* Pt2Co2GeSi3 (Pm), -1.2% biaxial strain in the (001) plane: DFT-PBEsol electronic density of states near the Fermi level (within about 0.2 eV) 0.213 states/eV per atom, strain energy 4.224 meV per atom, mean in-plane normal stress in the tension-positive convention -4.221 GPa
* GaGeLi (P6$_3$mc), (0001)-plane biaxial strain: +1%: AM05 strain energy 1.992 meV per atom, mean in-plane normal stress in the tension-positive convention 1.581 GPa
* NSc (P6$_3$/mmc), (0001)-plane biaxial strain: -0.75%: PET-OMat-S (machine-learned potential) strain energy 1.575 meV per atom, mean in-plane normal stress in the tension-positive convention -2.510 GPa
* Ti3GeO8 (Cm), -1.5% biaxial strain in the (100) plane: revPBE (remark: doubtful) electron effective mass 0.90 m_e
* Mg2SSe (P-4m2): DFT-PBE crystal density 2.661 g/cm^3, mean nearest-neighbour (NN) spacing 2.507 Å, unit-cell parameter a 4.132 Å, unit-cell parameter c 5.834 Å, average nearest-neighbor distance at the 4-coordinate Mg site 2.530 Å
* In$_2$LaN$_3$ (P$\bar{3}$m1): DFT-PBEsol E$_{form}$ -0.32 eV/atom
* AgCoCu$_3$ (Imm2): MACE-MPA-0 (machine-learned potential) lowest ω$_{opt}$(Γ) (< 0 if imaginary) 82.57 cm⁻¹
* Ge$_3$Si$_5$Ti$_8$ (P2/m), +4.5% biaxial strain in (001), no Poisson relaxation: DFT-PBEsol computed energy band gap 0.00 eV
* Al$_2$NiTi (I4/mmm): DFT (LDA) electronic density of states near the Fermi level (within about 0.2 eV) 1.099 states/eV per atom, average Fermi velocity 2.102 10⁵ m/s, largest atomic spin magnetic moment 0.000 μ_B
* SrInCrO4 (I4mm): DFT (r2SCAN) (remark: not the ground state) unit-cell parameter a 3.833 Å, unit-cell parameter c 11.81 Å, crystal density 6.095 g/cm^3, mean nearest-neighbour (NN) spacing 2.024 Å
* AsCl$_2$PSn$_2$, nanosheet: DFT (r2SCAN) (remark: doubtful) CBM depth below vacuum 4.14 eV
* high cristobalite (O$_2$Si), external pressure of 1.5 GPa: rev-vdW-DF2 computed lowest direct band-gap energy E$_{dir}$ 6.893 eV [experiment: O2Si (P42/mnm) at ambient pressure: optical gap = 8.75 eV (single crystal, 290 K, optical absorption threshold)]